At the r²SCAN+rVV10 level, InBS3 (P2_1/c, no. 14) shows a total magnetic moment per atom of 0.00 Bohr magnetons per atom.
At the r²SCAN+U level, CoWO3(BO3) (P-1) shows a computed energy gap of 2.26 eV.
According to DFT-r2SCAN, Co3WN5 (P3m1) has a formation enthalpy of -0.03 eV atom⁻¹.
At the r²SCAN+U level, the (110) facet of rubidium ferrite (RbFeO2) (Pna2_1, no. 33) shows an ionization potential of 3.42 eV.
According to DFT-r2SCAN, the Mn-Pt compound Mn3Pt (P-4m2, no. 115) has a maximum on-site magnetic moment of 3.86 μ_B, a μ0M of 0.00 T, an absolute value of the spin polarization at EF of 0.00 % and an energy gain of the FM state over the most stable alternative spin configuration of -234 meV per magnetic atom. When Mn3Pt (Pm-3m) is measured, the ordered moment is 3 μB (for Mn, 77 K, neutron powder diffraction).
At the DFT-r2SCAN level, the iron rhodium silicide Fe2Rh3Si (P4/nmm, no. 129) shows a density ρ of 9.48 g/cm³, a ΔE vs. competing phases of 32 meV per atom, an E_coh of 5.51 eV atom⁻¹ and a density of states at the Fermi energy of 0.40 per eV per atom.
According to r²SCAN+rVV10, CrMnAsF (P42/nmc) has a mean atomic volume of 15.0 Å³/atom.
At the DFT-r2SCAN level, the yttrium platinum germanide Y2PtGe (Amm2, no. 38) shows a total magnetic moment per atom of 0.00 Bohr magnetons per atom.
According to DFT-r2SCAN, Al4Si3C6 (P6_3mc, no. 186) (treated as non-magnetic) has a mean atomic volume of 10.9 Å³/atom.
According to r²SCAN+U, Ba6Ni3ScHfRuO18 (R3m, no. 160) has a maximum on-site magnetic moment of 1.49 μ_B, a μ0M of 0.00 T and an energy gain of the FM state over the most stable alternative spin configuration of -27.1 meV per magnetic atom.
At the DFT-r2SCAN level, the Li-Co-Pt-Ga compound Li2CoPt6Ga3 (I4/mmm, no. 139) shows a shear modulus of 77 GPa and an E of 203 GPa.
According to r²SCAN+rVV10, the (001) surface of HgSnSe (Cmme) has a WF of 4.09 eV.
At the r²SCAN+rVV10 level, Sn2GeAs4 (P6_3/mmc, no. 194) shows a formation enthalpy of 0.08 eV atom⁻¹.
According to DFT-r2SCAN, the La-Zr-Ta compound La3Zr5Ta2 (P4/mmm, no. 123) has a computed energy gap of 0.00 eV.
At the r²SCAN+rVV10 level, OsSbSe (Pbca, no. 61) shows a formation enthalpy of -0.22 eV atom⁻¹.
According to r²SCAN+U, MgNiBO4 (Pnma, no. 62) (remark: the magnetic order is undecided) has a maximum on-site magnetic moment of 0.99 μ_B, a μ0M of 0.19 T and an energy gain of the FM state over the most stable alternative spin configuration of 1 meV per magnetic atom.
At the DFT-r2SCAN level, the (110) facet of thorium hafnium titanium oxide Th14Hf7TiO44 (P1, no. 1) shows a surface energy of 1.34 J/m².
According to r²SCAN+rVV10, Cd2PCl (P-4m2, no. 115) has a formation enthalpy of -0.57 eV atom⁻¹.
At the r²SCAN+U level, NaCu3Mg2Ru2O12 (Pn-3) shows an energy gain of the FM state over the most stable alternative spin configuration of -64 meV per magnetic atom.
At the DFT-r2SCAN level, BaCuTeF (P4/nmm, no. 129) shows a mean atomic volume of 23.0 Å³/atom.
At the DFT-HSE06 level, the copper magnesium indium selenide CuMg2InSe4 (Cm, no. 8) shows a computed energy gap of 1.03 eV.
At the DFT-r2SCAN level, the (210) surface of Cs2CuInCl6 (Fm-3m) shows a surface energy of 0.19 J/m².
At the r²SCAN+U level, lithium nickel oxide (LiNiO2) (P2_1/c, no. 14) shows a stabilization energy of the best altermagnetic state over the best non-altermagnetic state of -2.6 meV per magnetic atom.
According to DFT-r2SCAN, the tantalum platinum germanide Ta4Pt5Ge5 (P2_12_12_1, no. 19) has a density ρ of 14.66 g/cm³, a ΔE vs. competing phases of 90 meV per atom, an E_coh of 6.10 eV atom⁻¹ and a density of states at the Fermi energy of 0.27 per eV per atom.